First-principles data

crystal	symmetry	system	method	computed minimum direct band gap [eV]	measured
GeBi3SbS7	P3m1	-	HSE03	0.894	-
vacancy-ordered double perovskite Cs2PbCl6	Fm-3m	at 1.5 GPa	GGA-PBE	1.138	-
H2CdGeO4	Pm	-	HSE06@PBE	3.153	-
ordered Ba0.5Sr0.5Zr0.5Ti0.5O3	Pmm2	-1.6% uniaxial strain parallel to [001]	HSE06	3.889	-
PNb2VO10	Pm	-	HSE06	2.378	-
Zn2SiGeN4	Pc	-	HSE06@PBE	4.251	-
ordered Na0.5Li0.5BiO3	R3	lattice parameters set to NaLiNb2O6 values	r²SCAN	2.221	-
ReMoS4	-	nanosheet	HSE06@PBE	1.281	-
h-BN	-	-1% biaxial strain parallel to (0001)	TPSS	3.753	BN (hexagonal (layered), P63/mmc): smallest direct gap = 6.42 eV (film, 300 K, photocurrent excitation spectroscopy)
Ga2AlN3	P3m1	-	PBE+D4	2.338	Ga2AlN3 (alloy, P63mc): band gap = 4.09 eV (film, photoluminescence peak)
LiLuO2	I41/amd	-	HSE06@PBE	6.446	-
ScGaO3	R3c	-1% uniaxial strain parallel to [0001]	GLLB-SC	6.489	-
RbLuSe2	R-3m	+2.25% shear strain between [11-20] and [1-100]	LDA (VWN)	2.165	-
Pb2ZrTiO6	I4/m	-	GGA-PBE	2.307	-
NaCl-type BaTe	-	-	PBE+D4	1.889	-
MgZnO2	P3m1	-	GGA-PBEsol	1.463	MgZnO2 (alloy, P63mc): band gap = 4.5 eV (film)